Experimentally, VPt3 (Pm-3m) at ambient pressure has a = 3.879 Å (diffraction).
Task: estimate the PBEsol result for VPt3 (Pm-3m) (under 1.5 GPa).
Answer: unit-cell edge length a 3.861 angstrom, mass density 18.35 g/cm3, ⟨dNN⟩ 2.730 angstrom, shortest V nearest-neighbour distance 2.730 angstrom, longest V–neighbour distance in the first coordination sphere 2.730 angstrom and (V − V0)/V0 -0.537 %

Experimentally, FeBr3 (R-3) has a = 6.42, c = 18.4 Å (α-TiCl3 type, X-ray diffraction) and a density of 4.5 g/cm³ (hexagonal).
Q: What does r2SCAN+rVV10 give for FeBr3 (R-3)?
A: The unit-cell edge length a is 6.415 angstrom, the cell parameter along the c axis is 18.25 angstrom, the mass density is 4.529 g/cm3, the ⟨dNN⟩ is 2.534 angstrom, the shortest Fe nearest-neighbour distance is 2.534 angstrom and the longest Fe–neighbour distance in the first coordination sphere is 2.538 angstrom.

Task: estimate the r2SCAN result for Ca4Mg2As2BiSb (Cm) (uniaxially strained by +1% along [001]).
Answer: unit-cell edge length a 16.57 angstrom, cell parameter along the b axis 4.419 angstrom, cell parameter along the c axis 7.803 angstrom, mass density 4.009 g/cm3, ⟨dNN⟩ 2.833 angstrom and shortest Bi nearest-neighbour distance 2.958 angstrom

Q: What does r2SCAN give for ZrNbZn6 (Cmmm) (P4/mmm order)?
A: The unit-cell edge length a is 5.621 angstrom, the cell parameter along the b axis is 5.624 angstrom, the cell parameter along the c axis is 7.899 angstrom, the mass density is 7.666 g/cm3 and the ⟨dNN⟩ is 2.769 angstrom.

In experiments on Eu2Ta2O7 (Cmcm), a = 3.954, b = 27.142, c = 5.692 Å (diffraction, on the paper's own axes).
Q: What does PBE+U give for Eu2Ta2O7 (Cmcm)?
A: The unit-cell edge length a is 3.988 angstrom, the cell parameter along the b axis is 27.66 angstrom and the cell parameter along the c axis is 5.747 angstrom.

Task: estimate the r2SCAN result for BaSr2RhO5 (Immm).
Answer: unit-cell edge length a 3.819 angstrom, cell parameter along the b axis 6.004 angstrom, cell parameter along the c axis 11.87 angstrom, mass density 6.049 g/cm3 and ⟨dNN⟩ 2.215 angstrom

Task: estimate the PBEsol result for SrAl2ZrO6 (P4/mmm).
Answer: unit-cell edge length a 3.679 angstrom, cell parameter along the c axis 7.378 angstrom, mass density 5.467 g/cm3 and ⟨dNN⟩ 1.978 angstrom

In experiments on Mg3BN3 (hexagonal, Mg3BN3(I), low-pressure phase, P63/mmc), the density is 2.39 g/cm³.
Task: estimate the HSE06 result for Mg3BN3 (P4/mmm) (+2% biaxial strain in the (001) plane).
Answer: unit-cell edge length a 3.138 angstrom, cell parameter along the c axis 7.803 angstrom, mass density 2.718 g/cm3, ⟨dNN⟩ 1.748 angstrom, shortest N nearest-neighbour distance 1.340 angstrom and longest N–neighbour distance in the first coordination sphere 2.219 angstrom